First-principles data

| Crystal | Symmetry | System | Method | Remark | Result | experiment |
|---|---|---|---|---|---|---|
| A15 V$_3$Al | - | - | HISS+SOC | doubtful: the run may have ended in a false, metastable or unconverged electronic or spin state | density of states within about 0.4 eV of the Fermi level 0.826 states/eV per atom | - |
| CaPd12 | P6/mmm | - | DFT-r2SCAN | - | density of states within about 0.4 eV of the Fermi level 1.307 states/eV per atom | - |
| tetragonal Ca-Pd-In compound CaPdIn$_5$ | P4/mmm, no. 123 | - | DFT-r2SCAN | - | density of states within about 0.4 eV of the Fermi level 0.329 states/eV per atom | - |
| cubic barium iridium oxide (Ba$_2$Ir$_3$O$_9$) | I23, no. 197 | Sr$_{Ba}$ center, on 1 of 4 sublattice sites | BLYP | - | density of states within about 0.4 eV of the Fermi level 0.562 states/eV per atom | - |
| Ti7MoCN3 | Cm | - | DFT-PBEsol | - | density of states within about 0.4 eV of the Fermi level 0.485 states/eV per atom | - |
| monoclinic Hf$_8$C$_2$N$_3$ | C2/m, no. 12 | - | DFT-r2SCAN | - | density of states within about 0.4 eV of the Fermi level 0.402 states/eV per atom | - |
| RuCo2Cu | I-4m2 | neutral Ru-on-Cu antisite, 36-atom cell | DFT-PBEsol | doubtful | density of states within about 0.4 eV of the Fermi level 1.434 states/eV per atom; spin polarisation near the Fermi level -5.29 %; net spin moment of the cell 4.876 μB; largest spin moment on one atom 1.072 μB | - |
| AlB2-type HfB$_2$ | P6/mmm, no. 191 | - | DFT-r2SCAN | - | density of states within about 0.4 eV of the Fermi level 0.090 states/eV per atom | - |
| cubic CsFeF$_3$ | - | neutral Va$_{Cs}$ center, 35-atom supercell | r2SCAN+rVV10 | doubtful: the cells may differ in a second way, such as a distortion that only some of them made, so their differences needn't come from the stated change | density of states within about 0.4 eV of the Fermi level 0.280 states/eV per atom | - |
| γ-MoC | P-6m2 | In substituting for Mo, 1 in 18 | HSEsol | - | density of states within about 0.4 eV of the Fermi level 0.192 states/eV per atom | - |
| rhombohedral Ba$_6$Os$_2$N$_6$O | R$\bar{3}$, no. 148 | - | vdW-DF | - | density of states within about 0.4 eV of the Fermi level 0.700 states/eV per atom; spin polarisation near the Fermi level 4.55 %; largest spin moment on one atom 0.200 μB | - |
| Ba4IrCuZn2 | P-6m2 | neutral Cu vacancy, 32-atom cell | DFT-r2SCAN | - | density of states within about 0.4 eV of the Fermi level 0.789 states/eV per atom | - |
| WPt6Au | P4/mmm | neutral Pt vacancy (next to 4 Au and 8 Pt), 32-atom cell | DFT-HSE06 | - | density of states within about 0.4 eV of the Fermi level 0.499 states/eV per atom | - |
| 6R-TaS$_2$ | R3m, no. 160 | I$_{S}$ center (site 1 of 4), I doping level: 6.25% | vdW-DF-C09 | doubtful: the cells may differ in a second way, such as a distortion that only some of them made, so their differences needn't come from the stated change | density of states within about 0.4 eV of the Fermi level 0.567 states/eV per atom | - |
| tetragonal Rh-Sn compound RhSn$_2$ | I4/mcm, no. 140 | - | DFT-r2SCAN | - | density of states within about 0.4 eV of the Fermi level 0.370 states/eV per atom | - |
| cubic ordered Hf$_{0.75}$Zr$_{0.25}$C | Pm$\bar{3}$m, no. 221 | neutral Va$_{Hf}$ center, 32-atom supercell | DFT-HSE06 | doubtful: the cell's symmetry or starting geometry may have kept it from a lower structure | density of states within about 0.4 eV of the Fermi level 0.198 states/eV per atom | - |
| triclinic tantalum tungsten molybdenum nitride (Ta$_2$W$_5$MoN$_8$) | P1, no. 1 | neutral Va$_{N}$ center (site 3 of 8), 32-atom supercell | r2SCAN+SOC | - | density of states within about 0.4 eV of the Fermi level 0.368 states/eV per atom | - |
| Co | Fm-3m | In substituting for Co, 1 in 27 | DFT (LDA) | - | density of states within about 0.4 eV of the Fermi level 1.221 states/eV per atom; spin polarisation near the Fermi level -56.06 %; net spin moment of the cell 40.69 μB; largest spin moment on one atom 1.650 μB | - |
| monoclinic Ni-Pt compound NiPt | C2/m, no. 12 | - | r2SCAN+rVV10 | - | density of states within about 0.4 eV of the Fermi level 1.057 states/eV per atom; spin polarisation near the Fermi level -56.12 %; largest spin moment on one atom 0.939 μB | Ni0.5Pt0.5 (alloy, Fm-3m): ordered moment = 0.28 μB (for Ni, magnetic diffuse neutron scattering) |
| NbWS$_2$Te$_2$ | - | 2D form | SOGGA | - | density of states within about 0.4 eV of the Fermi level 0.540 states/eV per atom | - |
| orthorhombic Fe-Co-Pt compound Fe$_6$CoPt | Pmmm, no. 47 | Ag$_{Pt}$ center, on 1 of 4 sublattice sites | DFT-r2SCAN | - | density of states within about 0.4 eV of the Fermi level 0.497 states/eV per atom; spin polarisation near the Fermi level -46.86 %; net spin moment of the cell 76.02 μB; largest spin moment on one atom 3.034 μB | - |
| tetragonal gold silver sulfide (AuAg$_2$S$_2$) | I4/mmm, no. 139 | N$_{S}$ center, on 1 of 10 sublattice sites | r2SCAN+D3(BJ) | - | density of states within about 0.4 eV of the Fermi level 0.254 states/eV per atom | - |
| orthorhombic vanadium ruthenium germanide (V$_{12}$RuGe$_3$) | Pmmm, no. 47 | neutral Va$_{V}$ center (site 3 of 5), 32-atom supercell | DFT-r2SCAN | - | density of states within about 0.4 eV of the Fermi level 0.937 states/eV per atom | - |
| cubic manganese ruthenium arsenide (MnRu$_2$As) | Fm$\bar{3}$m, no. 225 | - | DFT-r2SCAN | - | density of states within about 0.4 eV of the Fermi level 0.515 states/eV per atom; spin polarisation near the Fermi level 88.95 %; largest spin moment on one atom 3.654 μB | - |